{"formula": "Heusler GaMnRu₂", "xc": "BLYP", "unit-cell edge length a [Å]": 6.080, "experiment": "a = 5.992 Å (L21, 298 K)"}
{"formula": "tetragonal InTlTe₂", "sg": "I4/mcm", "xc": "BLYP", "unit-cell edge length a [Å]": 9.157, "c lattice constant [Å]": 7.560, "experiment": "a = 8.478, c = 7.186 Å (diffraction)"}